Simulation summary

When In at the Si position (site 2 of 5) in SnSi₅ (tin silicide) in #36 (1 in 30) is calculated with rev-vdW-DF2, the N(E) within ~0.4 eV of EF is 0.100 states/eV per atom.

We ran DFT (PBEsol) on a neutral vacant La site (18-fold site) in La-Ag-Zn compound La₃Ag₅Zn₆ in #12 (28-atom cell) and found that its N(E) within ~0.4 eV of EF is 0.550 states/eV per atom.

When SrCa2PbTe4 in P2/m is calculated with hybrid DFT (HSE06), the calculated max. energy gap near EF is 2.697 eV and the calculated gap between the highest occupied and lowest unoccupied levels is 2.697 eV.

When the (110) surface of HfFePtAl in F-43m (8.7 Å film) is calculated with hybrid DFT (HSE06), the calculated band gap is 0.0 eV.

We ran r2SCAN-L on La at the Sr position in Sr₂WAgO₆ (strontium tungsten silver oxide) in #12 (1 in 6) and found that its N(E) within ~0.4 eV of EF is 0.213 states/eV per atom.

We ran hybrid DFT (HSE06) on the (11-20) surface of Ga3AlAs3Sb in R3m (8.2 Å film) and found that its mean nearest-neighbor separation is 2.464 angstrom, its height difference between the highest and lowest nuclei in the film is 7.257 angstrom and its smallest interatomic separation is 2.425 angstrom.

We ran DFT (PBEsol) on the (110) surface of MoNiCu2 in P4mm (9.1 Å film) and found that its N(E) within ~0.2 eV of EF is 0.812 states/eV per atom.

When Cu substituting for Pd (5-fold site) in MgPd4Sn2 in R-3m (1 in 16) is calculated with hybrid DFT (HSE06) (remark: doubtful: it includes the strain energy of another functional's geometry), the substitutional energy is 1.1 eV.

When the (10-10) surface of Sc3Pd2Zn3 in P-62m (6.0 Å film) is calculated with DFT (r2SCAN), the workfunction is 3.5 eV.

When a neutral vacant Ti site (site 2 of 3) in ZrTi₅C₆ (zirconium titanium carbide) in #164 (48-atom cell, from the pure elements) is calculated with DFT (PBEsol) (remark: doubtful: the cell's symmetry or starting geometry may have kept it from a lower structure), the formation energy E_f is 9.5 eV.

We ran hybrid DFT (HSE06) on the (0001) facet of Ti-V-Mo compound Ti₂VMo₂ in #166 (9.0 Å film) (remark: doubtful: it includes the strain energy of another functional's geometry) and found that its surface formation energy is 2.5 J m⁻².

When the Zr-Fe-Zn compound Zr₂FeZn in #65 is calculated with SevenNet-0 (machine-learned potential), the volume is 17 A^3/atom.

When the (0001) facet of MnPt₃Sb₈ (manganese platinum antimonide) in #148 (3.7 Å film) is calculated with hybrid DFT (HSE06) (remark: not the ground state; doubtful), the N(E) within ~0.2 eV of EF is 0.268 states/eV per atom.

When kotulskite (palladium monotelluride) is calculated with DFT (LDA), the N(E) within ~0.2 eV of EF is 0.514 states/eV per atom and the average Fermi velocity is 5.840 10⁵ m/s.

We ran DFT (PBEsol) on Ga at the Sn position in U-Pt-Sn compound UPt₂Sn in #194 (1 in 8) and found that its N(E) within ~0.4 eV of EF is 1.643 states/eV per atom, its electron spin polarization in an energy window around EF is 40.28 %, its total spin moment per cell is 10.79 μB and its largest single-site spin moment (m_max) is 1.306 μB.

When Cr at the Mo position (next to 3 S and 3 Se) in MoS₃SeTa in #1 (1 in 4) is calculated with r2SCAN+rVV10 (remark: doubtful: it includes the strain energy of another functional's geometry), the substitutional energy is 0.6 eV.

We ran SevenNet-0 (machine-learned potential) on Mg₂PbPd₈Sn₃Y₂ in #8 and found that its volume is 19 A^3/atom.

We ran PET-OMat-S+D3(BJ) (machine-learned potential) on a neutral Sb interstitial in Ba4SbSe2Br in I4/mmm (32-atom cell, from the pure elements) and found that its formation energy E_f is 2.4 eV.

We ran r2SCAN+SOC on Y3AsTe2 in P-3m1 and found that its N(E) within ~0.4 eV of EF is 0.475 states/eV per atom.

When the Hf-Mo-W-Pb compound Hf₈Mo₃WPb₄ in #139 is calculated with PET-OMat-S (machine-learned potential) (remark: doubtful: it relaxed to a cell whose proportions differ from the given one's by over 8%), the E_f is 0.0 eV per atom.

When the (010) facet of La₃Al₃Si (lanthanum aluminum silicide) in #44 (6.6 Å film) is calculated with DFT (r2SCAN), the mean nearest-neighbor separation is 2.793 angstrom, the height difference between the highest and lowest nuclei in the film is 4.407 angstrom and the smallest interatomic separation is 2.472 angstrom.

Experiment gives bulk YInO3 (P63cm) a band gap of 3.8 eV (powder, diffuse reflectance edge). When the (100) surface of YInO3 in Pnma (5.8 Å film) is calculated with hybrid DFT (HSE06), the calculated band gap is 3.3 eV.

When CsInBiH (cesium indium bismuth hydride) in #156 is calculated with WC (remark: doubtful: it includes the strain energy of another functional's geometry), the E_f is -0.3 eV per atom.

We ran r2SCAN+D3(BJ) on C at the Se position (3-fold site) in alpha-dibismuth triselenide (4.76% C) and found that its length of lattice vector a is 4.118 angstrom, its lattice parameter c is 29.10 angstrom, its mean dopant-site bond length (CN = 3) is 2.325 angstrom and its relative change in volume per atom is -1.757 %.